1. LiHNb2O6 (space group R3): SevenNet-0 (machine-learned potential) volume 10 Å³ per atom
2. MgAg (space group R-3m), -3% biaxial strain in the (0001) plane: DFT-LDA volume 17 Å³ per atom [measured: unstrained MgAg (Pm-3m): volume = 18.16 Å³/atom (diffraction)]
3. BaPbSn2O6 (space group P4/mmm), -0.5% uniaxial strain along [001]: r2SCAN meta-GGA volume 14 Å³ per atom
4. RuCoPdSi6 (space group I4mm), +2.4% biaxial strain in the (110) plane: PET-OMat-S (machine-learned potential) volume 15 Å³ per atom
5. rhombohedral BaTiO3 (space group R3m), -1.6% uniaxial strain along [0001]: CHGNet 0.3.0+D3(BJ) (machine-learned potential) volume 13 Å³ per atom [measured: unstrained BaTiO3 (R3m): volume = 12.83 Å³/atom (diffraction)]
6. Ag4Bi (space group Ccce), at 1 GPa: PW91 volume 22 Å³ per atom
7. Al2O3 (space group R3m), -2.4% uniaxial strain along [0001]: PBE+D4 volume 9 Å³ per atom [measured: unstrained Al2O3 (R-3c): volume = 8.47 Å³/atom (300 K, diffraction)]
8. MgAl2ZrO6 (space group R32): DFT (PBE) volume 10 Å³ per atom
9. AuAgTe4 (space group P2/c), -1.5% biaxial strain in the (100) plane: PBE+D3(BJ) volume 27 Å³ per atom [measured: unstrained AuAgTe4 (P2/c): volume = 27.81 Å³/atom (diffraction)]
10. HfGeO4 (space group P-4m2): DFT (PBE) volume 11 Å³ per atom [measured: HfGeO4 (I41/a): volume = 10.34 Å³/atom (diffraction)]
11. Fe2Ni (space group P-3m1): PW91 volume 12 Å³ per atom
12. Mg4Zn3O7 (space group R-3m), +1.5% uniaxial strain along [1-100]: r2SCAN meta-GGA volume 10 Å³ per atom
13. Hf3Mo2WC3N3 (space group P31m): MACE-MPA-0 (machine-learned potential) volume 11 Å³ per atom
14. GeSi5 (space group Cmc21): DFT-LDA volume 21 Å³ per atom
15. ordered Cd0.5Zn0.5S0.5Se0.5 (space group P3m1): DFT (PBEsol) volume 23 Å³ per atom
16. LiI (space group Fm-3m), at 3 GPa: DFT (PBEsol) volume 23 Å³ per atom [measured: LiI (Fm-3m) at ambient pressure: volume = 27.00 Å³/atom (diffraction)]